* chromium disulfide (space group Fmm2, #42): rev-vdW-DF2 calculated electronic band gap 0.57 eV
* Cs2InSbI6 (space group Fm-3m, #225): LDA calculated electronic band gap 0.00 eV
* CsKZnPb (space group Ama2), on the lattice of CsKCdPb: HSE06 calculated electronic band gap 0.31 eV
* Hf4IrZn3 (space group Pmmm, #47): HISS calculated electronic band gap 0.00 eV
* YTaGe (space group I4/mmm, #139): r2SCAN calculated electronic band gap 0.00 eV
* Cd2Pb8Se3STe6 (space group Pm): HSE06 (remark: doubtful: the cells may differ in a second way, such as a distortion that only some of them made, so their differences needn't come from the stated change) calculated electronic band gap 1.19 eV
* C16H4Br4N4 (space group P-1, #2), +3.6% (100) biaxial strain, out-of-plane dimension fixed: HSE06+D3 calculated electronic band gap 2.40 eV
* MgHg4S3Se2 (space group R3m, #160): HSE06 calculated electronic band gap 0.27 eV
* CoRh2Se4 (space group C2/m, #12): BEEF-vdW calculated electronic band gap 0.00 eV
* CsInZnSe2 (space group Cmme, #67): evGW0@r²SCAN calculated electronic band gap 0.51 eV
* Ir4B (space group R-3m): PBEsol calculated electronic band gap 0.00 eV
* LaAu2Cu2 (space group I4/mmm, #139): HSE06 calculated electronic band gap 0.00 eV
* RuIrNi2Cu8 (space group I4/mmm, #139): PBEsol+DMFT calculated electronic band gap 0.00 eV
* Co3Al3Si (space group R-3m, #166): PBEsol calculated electronic band gap 0.00 eV
* Pb2Zn5S7 (space group R3m): PBEsol+D3(BJ) calculated electronic band gap 0.15 eV
* PdIn2Br4Cl2 (space group I4/mmm, #139), under uniaxial strain of -1% in the [001] direction: PBEsol calculated electronic band gap 0.00 eV
* La3CuSnSe7 (space group P63): HLE17 calculated electronic band gap 1.10 eV
* C10H10Cl4N2Pt (space group C2/m, #12), at 3 GPa: DD-r²SCANH calculated electronic band gap 3.08 eV
* In4PbGe3Te4 (space group Pm, #6): HSE06+D3(BJ) calculated electronic band gap 0.17 eV
* Cs2PdZnBr6 (space group I4/mmm, #139): PBEsol calculated electronic band gap 0.88 eV
* KSb (space group P21/c): HSE06@PBE calculated electronic band gap 1.12 eV [experimental value: band gap 0.9 eV]
* magnesium tetraboride (space group Pnma, #62), +2.4% biaxial strain parallel to (001): r²SCANh calculated electronic band gap 0.68 eV
* Sn2TiPbO6 (space group P4mm, #99): HSE06 calculated electronic band gap 1.55 eV
* bcc argon (space group Im-3m, #229): rVV10 calculated electronic band gap 8.34 eV [experimental value: Ar (Fm-3m): band gap 14.16 eV (limit of the j=3/2 exciton series)]